Computed values

trigonal tellurium, -2% uniaxial strain parallel to [1-100] by r²SCAN+D4 => cell volume per atom 35 Å3/atom [experiment: unstrained Te (P3221): volume = 33.77 Å³/atom (diffraction)]
Al3N4Y (Cmmm), biaxially strained by +3% in the (001) plane by MACE-MPA-0+D3(BJ) (machine-learned potential) => strain-induced change in total energy 27.42 meV/atom, average in-plane stress (σxx + σyy)/2 (tensile > 0) 14.00 GPa
antiperovskite AlNTi3, +3% uniaxial strain parallel to [110] by GGA-PBE => strain-induced change in total energy 3.165 meV/atom, σ (uniaxial, tension positive) 2.781 GPa
Sc2Se2Te (R3m), (0001) plane strained biaxially by -1.5%, remaining dimensions unchanged by PBE+D3(BJ) => avg. NN distance rNN 2.713 Å, smallest first-neighbour distance of tellurium 2.792 Å, largest Te–ligand distance in the first coordination shell 2.792 Å
NbRu2Ti (P4/mmm) by GGA-PBE (remark: doubtful: it includes the strain energy of another functional's geometry) => enthalpy of formation -0.4 eV/atom
AgIn (R-3m) by GGA-PBEsol => cell volume per atom 20 Å3/atom
Li2NbO6Sb (R-3) by GGA-PBEsol => cell volume per atom 11 Å3/atom
AsGa8P7 (F-43m) by TPSS => calculated electronic band gap 1.5 eV